Q: What does DFT (r2SCAN) give for TaW2Co2NiB3 (space group Pnma)?
A: The ΔEf is -0.5 eV per atom.

Task: estimate the r2SCAN+rVV10 result for Nd2ThAs3 (neodymium thorium arsenide) (space group Immm).
Answer: ΔEf -1.8 eV per atom

Task: estimate the r2SCAN+rVV10 result for ordered KTe0.5Se1.5 (space group P213).
Answer: ΔEf -0.8 eV per atom

Q: What does DFT (r2SCAN) give for Zr4Be2Al2C7 (zirconium beryllium aluminum carbide) (space group P-3m1)?
A: The ΔEf is -0.4 eV per atom.

Task: estimate the r2SCAN+rVV10 result for KTa6Ni30Cu6Te6 (space group Cmmm).
Answer: ΔEf -0.2 eV per atom

Q: What does r2SCAN+rVV10 give for Na3VSe4 (space group P-421c)?
A: The ΔEf is -1.1 eV per atom.

Task: estimate the DFT (r2SCAN) result for BaAg(SO4)2 (space group C2/m).
Answer: ΔEf -1.7 eV per atom

Q: What does DFT (r2SCAN) give for wurtzite BeS (space group P63mc)?
A: The ΔEf is -1.2 eV per atom.
Experiment gives BeS (F-43m) a formation enthalpy of -233 kJ/mol (298 K, thermochemical tables).

Q: What does DFT (r2SCAN) give for Bi2ZnSnO8 (space group C2/c)?
A: The ΔEf is -1.2 eV per atom.

Q: What does DFT (r2SCAN) give for Ti3WC4 (titanium tungsten carbide) (space group R-3m)?
A: The ΔEf is -0.8 eV per atom.

Task: estimate the DFT (r2SCAN) result for HfW2C2 (hafnium tungsten carbide) (space group R-3m).
Answer: ΔEf -0.4 eV per atom

Q: What does vdW-DF-cx give for InAsS3 (space group Cmc21)?
A: The ΔEf is -0.4 eV per atom.